monoclinic BaFeSeO6 [C2, #5], spins up-up-down-down
functional: PBEsol
nearest-neighbor distance averaged over all atoms: 1.925 Å

triclinic C4H4AlI3N2 [P-1, #2]
functional: rVV10
calculated smallest direct gap: 1.968 eV

monoclinic PNO2Br6 [C2/m, #12]
functional: mBEEF
remark: doubtful
hole effective mass (harmonic mean over directions): 1.523 mₑ

As4S5 [P21/m]
functional: r²SCAN+D3(BJ)
average volume per atom: 25 Å3/atom
expt.: volume = 25.16 Å³/atom (diffraction)

tetragonal Fe7Sn [I4/mmm, #139]
functional: PET-OMat-S (machine-learned potential)
Voigt–Reuss–Hill shear modulus: 59.35 GPa
Young's modulus (Voigt–Reuss–Hill average): 153.8 GPa
elastic stiffness constant C11: 221.3 GPa
elastic stiffness constant C12: 48.21 GPa
elastic stiffness constant C13: 109.2 GPa
elastic stiffness constant C33: 153.2 GPa

ZrTeSe4 [C2/m], +1.5% biaxial strain in the (100) plane
functional: r²SCAN+D3(BJ)
effective mass of electrons: 0.14 mₑ

orthorhombic W3MoSe6Te2 [Pmm2, #25]
functional: HSEsol
calculated bandgap: 1.2 eV

orthorhombic Cr2NiB2 [Immm, #71]
functional: r²SCAN+rVV10
remark: doubtful: it includes the strain energy of another functional's geometry
formation energy from the elements: -0.3 eV per atom

hexagonal LiO [P6_3/mmc, #194], started as wurtzite
functional: MACE-MPA-0 (machine-learned potential)
ΔE relative to P63/mmc: 405.8 meV/atom

cubic NaTlGeF6 [F-43m, #216]
functional: LDA
remark: doubtful
effective mass of electrons: 1.03 mₑ

monoclinic InAl3STe5 [Cm, #8]
functional: LDA
effective mass of electrons: 0.29 mₑ

monoclinic InAl3P2SbAs [Cm, #8], -1% biaxial strain in the (100) plane
functional: HSE06
a: 13.59 Å
lattice parameter b: 4.057 Å
unit-cell parameter c: 7.046 Å
D_calc: 3.942 g/cc
nearest-neighbor distance averaged over all atoms: 2.426 Å
minimum distance from As to its nearest neighbors: 2.434 Å